monoclinic SrLaMgTaO6 (Pc, #7) was studied in HSE06 hybrid DFT, where its computed smallest valence-to-conduction band separation at the same k-point equals 5.83 eV.
triclinic ordered Hf0.875Ti0.125O2(111) (P-1, #2) was studied in r2SCAN meta-GGA, where its ionization potential (IP) equals 6.9 eV.
SiSeS (Ima2) was studied in r²SCAN+rVV10, where its magnetic moment equals 0.0 μB per atom.
tetragonal Zr4NbZn3 (P4/mmm, #123) was studied in r2SCAN meta-GGA, where its modulus of rigidity equals 36 GPa and its E equals 97 GPa.
orthorhombic CdP2 was studied in HSE06 hybrid DFT, where its computed smallest valence-to-conduction band separation at the same k-point equals 2.41 eV, its bandgap calculated with spin–orbit coupling (SOC) equals 2.11 eV, its ρ equals 4.11 g/cm^3 and its energy above the convex hull of competing phases equals -58 meV per atom. In experiments on CdP2 (Pna21), the density is 4.19 g/cm³ (α, single crystal, directly measured density). In experiments on CdP2 (P43212), the band gap is 2.02 eV (single crystal, 293 K). In experiments on CdP2 (phase not stated), the band gap is 1.93 eV (approximate).
Within linear response in PBEsol, with spin-orbit coupling, tetragonal Nb3Se2 (I4/mmm, #139) is found to have a λep including spin-orbit effects of 0.37.
Within Boltzmann equation in r²SCAN, trigonal BaCu2GeS4 (P3121, #152) is found to have a coherence fraction κC/(κP + κC) at 300 K from r2SCAN BTE calculations of 10.71 %, a highest-to-lowest directional ratio of lattice thermal conductivity κl at 300 K obtained by solving the BTE with r2SCAN force constants of 1.08, a lowest directional κL at 300 K (r2SCAN, phonon BTE) of 1.71 W m⁻¹ K⁻¹, an average relative linewidth ⟨Γ/ω⟩ at 300 K from the r2SCAN phonon Boltzmann equation of 4.61 % and an average κL (r2SCAN, 300 K) of 1.8 W m⁻¹ K⁻¹.
monoclinic SrCaFeTaO6(100) (P21, #4) was studied in r2SCAN meta-GGA, where its ionization potential (IP) equals 5.4 eV.
Within r²SCAN+U+rVV10, triclinic K2Cu3Ge5O14 (P-1, #2) is found to have a site magnetic moment (max.) of 0.71 μ_B, a μ0M of 0.00 T and an energy of the lowest non-ferromagnetic order relative to the ferromagnetic state of -2 meV per magnetic atom.
trigonal LaSnSbO6 (P312, #149) (start: r²SCAN) was studied in GW (G0W0@r²SCAN), where its computed Eg equals 5.8 eV.
Within r²SCAN, of the electrons alone, at long wavelengths, hexagonal Ga(IO3)3 (P63, #173) is found to have a linear birefringence of 0.103 and a refraction index of 1.959.
rhombohedral Ni2PdSi4 (R-3m, #166) was studied in r2SCAN meta-GGA, where its r2SCAN London penetration depth λL in the clean limit, including any SOC correction equals 39 nm, its ξ_clean (r²SCAN, incl. spin-orbit coupling correction, if any) equals 2090 nm, its λ × mean-squared phonon energy from r2SCAN (SOC correction included, if any) equals 274 meV² and its logarithmic moment ω_log of the Eliashberg spectral function at the r2SCAN level, after any spin-orbit correction equals 17.5 meV.